Compound  Space group  Theory  r2SCAN band gap before spin-orbit correction [eV]  lab value
ordered Cs1.5Na0.5AgH3  No. 164  DFT-r2SCAN  2.18  -
LiAcOS  No. 129  DFT-r2SCAN  3.72  -
Cs2BaPb2S4  C2/m  DFT-r2SCAN  1.62  -
Cs3Cd2Cl7  No. 139  DFT-r2SCAN  3.18  Cs3Cd2Cl7 (Ruddlesden-Popper n=2, I4/mmm): optical gap = 4.7 eV (nanostructure, diffuse reflectance UV-vis)
Sc3NTe3  No. 14  DFT-r2SCAN  0.85  -
Ba3Te2Se  No. 71  DFT-r2SCAN  1.99  -
ScGaI4  No. 12  DFT-r2SCAN  0.61  -
C14H15AlBCl4NO2  No. 2  DFT-r2SCAN  3.27  -
spinel cadmium gallate  -  DFT-r2SCAN  2.35  band gap = 3.5 eV (powder, diffuse reflectance)
C15H10N4O2  No. 2  DFT-r2SCAN  2.97  -
Ba2CaB2S6  No. 12  DFT-r2SCAN  2.54  -
magnesium hydroxyfluoride  No. 62  DFT-r2SCAN  5.73  -